At the r2SCAN level, Ag5In2O6 [#162] shows a formation energy from the elements of -0.8 eV atom⁻¹. According to r2SCAN, B16Dy3Mn4Na [#6] has a formation energy from the elements of -0.5 eV atom⁻¹. According to r2SCAN, BiCs4Dy2PrS7Se [#8] has a formation energy from the elements of -1.8 eV atom⁻¹. According to HSE06, AsCl2CsF2 [#63] has a formation energy from the elements of -1.9 eV atom⁻¹. At the PBEsol level, CoNiZr4 [#97] shows a formation energy from the elements of -0.3 eV atom⁻¹. At the r2SCAN level, Ir2Si2TaV [#115] shows a formation energy from the elements of -0.8 eV atom⁻¹. As measured, ZnO (zincite, P63mc) has a formation enthalpy of -348.28 kJ/mol (298 K). At the r²SCAN+rVV10 level, ZnO [Pnma] shows a formation energy from the elements of -1.6 eV atom⁻¹. At the r2SCAN level, Sc5TiN6 [C2/m] shows a formation energy from the elements of -2.1 eV atom⁻¹. According to r2SCAN, As2Ge2Hf2Zn [#115] has a formation energy from the elements of -0.6 eV atom⁻¹. At the r2SCAN level, Ta9W [P4/m] shows a formation energy from the elements of 0.0 eV atom⁻¹. At the r2SCAN level, La4O6Sr [#12] shows a formation energy from the elements of -3.1 eV atom⁻¹. At the r²SCAN+rVV10 level, Cs2Ge2Te5 [P213] shows a formation energy from the elements of -0.5 eV atom⁻¹. Experiment gives NaSb (P21/c) a formation enthalpy of -64 kJ/mol (298 K, thermochemical tables). At the r²SCAN+rVV10 level, NaSb [P21/c] shows a formation energy from the elements of -0.4 eV atom⁻¹. According to r²SCAN+U, Nd3Ni2TaO9 [P21/c] has a formation energy from the elements of -3.0 eV atom⁻¹. As measured, As2Se3 (phase not stated) has a formation enthalpy of -102.6 kJ/mol. At the r²SCAN+D4 level, As2Se3 [R-3m] shows a formation energy from the elements of -0.1 eV atom⁻¹. According to r2SCAN, La3Si8Th [#115] has a formation energy from the elements of -0.7 eV atom⁻¹.